CrB-type TaB, [001] axis strained uniaxially by +0.75% by r2SCAN meta-GGA → lattice parameter a 3.270 Å, b 8.676 Å, c-axis length 3.179 Å, crystal density 14.12 g/cc, mean NN distance 2.150 Å, shortest Ta–neighbor distance in the first coordination shell 2.397 Å; vs lab value: TaB (Cmcm): a = 3.28, b = 8.67, c = 3.15 Å (polycrystal, X-ray diffraction, on the paper's own axes); unstrained TaB (Cmcm): density 14 g/cm³ (ceramic, bulk density)
CaAl2O4 [P21/m], [100] axis strained uniaxially by +2.4% by r2SCAN meta-GGA → lattice parameter a 5.693 Å, b 3.733 Å, c-axis length 7.058 Å, crystal density 3.574 g/cc, mean NN distance 1.958 Å, shortest O–neighbor distance in the first coordination shell 1.885 Å; vs lab value: CaAl2O4 (P21/m): a = 5.556, b = 3.763, c = 7.056 Å (on the paper's own axes); unstrained CaAl2O4 (P21/c): density 2.981 g/cm³ (298 K)
TlSe-type InGaTe2, +2% biaxial strain parallel to (110) by r2SCAN meta-GGA → lattice parameter a 8.571 Å, c-axis length 6.921 Å, crystal density 5.748 g/cc, mean NN distance 2.861 Å, shortest In–neighbor distance in the first coordination shell 3.460 Å, largest In–ligand distance in the first coordination shell 3.661 Å
Ca3ZnO4 [Cmmm] by r2SCAN meta-GGA → lattice parameter a 6.557 Å, b 9.386 Å, c-axis length 3.303 Å, crystal density 4.078 g/cc, mean NN distance 2.305 Å, average distance between Ca and its 6 nearest neighbours 2.351 Å
Ta3C2 [R-3m] by r2SCAN meta-GGA → lattice parameter a 3.135 Å, c-axis length 22.41 Å, crystal density 14.80 g/cc, mean NN distance 2.189 Å
Na2ThSb2 [P-3m1] by r2SCAN meta-GGA → lattice parameter a 4.777 Å, c-axis length 8.032 Å, crystal density 5.456 g/cc, mean NN distance 3.106 Å
ZnN6 [P21/c], [010] axis strained uniaxially by +1.5% by r2SCAN+D3(BJ) → lattice parameter a 3.435 Å, b 16.34 Å, c-axis length 7.257 Å, crystal density 2.618 g/cc, mean NN distance 1.278 Å, shortest Zn–neighbor distance in the first coordination shell 1.974 Å; vs lab value: ZnN6 (P21/c): a = 3.459, b = 16.261 Å (experimental cell quoted from ICSD 430428, on the paper's own axes)
Hf2SSe2Te [P3m1], +1.5% uniaxial strain along [11-20] by r2SCAN+D3(BJ) → lattice parameter a 3.775 Å, c-axis length 12.55 Å, crystal density 7.168 g/cc, mean NN distance 2.657 Å, shortest Se–neighbor distance in the first coordination shell 2.645 Å, largest Se–ligand distance in the first coordination shell 2.697 Å
MgZnSe2 [P3m1], [0001] axis strained uniaxially by -1% by r2SCAN meta-GGA → lattice parameter a 4.112 Å, c-axis length 6.655 Å, crystal density 4.220 g/cc, mean NN distance 2.480 Å, shortest Zn–neighbor distance in the first coordination shell 2.450 Å, largest Zn–ligand distance in the first coordination shell 2.495 Å
NbW4Mo [P3m1] by r2SCAN meta-GGA → lattice parameter a 4.506 Å, c-axis length 5.511 Å, crystal density 15.84 g/cc, mean NN distance 2.745 Å
Pb3CdSe2Te2 [R3m] by HSE06 hybrid DFT → lattice parameter a 4.406 Å, c-axis length 43.07 Å, crystal density 7.892 g/cc, mean NN distance 3.061 Å
YVOSe2 [C2/m], pressurized to 10 GPa by r2SCAN meta-GGA → lattice parameter a 11.29 Å, b 3.606 Å, c-axis length 8.103 Å, crystal density 6.324 g/cc, mean NN distance 2.275 Å, shortest V–neighbor distance in the first coordination shell 1.964 Å
Ti2NbRh3 [P4/mmm] by r2SCAN meta-GGA → lattice parameter a 2.950 Å, c-axis length 10.37 Å, crystal density 9.152 g/cc, mean NN distance 2.653 Å
K2Sb2SSe3 [P1] by HSE06 hybrid DFT → lattice parameter a 6.556 Å, b 6.694 Å, c-axis length 7.148 Å, crystal density 3.669 g/cc, mean NN distance 2.714 Å, average distance between K and its 6 nearest neighbours 3.356 Å
Zr3NiO [Cmcm] by r2SCAN meta-GGA → lattice parameter a 3.336 Å, b 10.95 Å, c-axis length 8.785 Å, crystal density 7.214 g/cc, mean NN distance 2.366 Å, shortest O–neighbor distance in the first coordination shell 2.290 Å
ZrGaAl2 [I4/mmm] by r2SCAN meta-GGA → lattice parameter a 3.911 Å, c-axis length 9.128 Å, crystal density 5.112 g/cc, mean NN distance 2.766 Å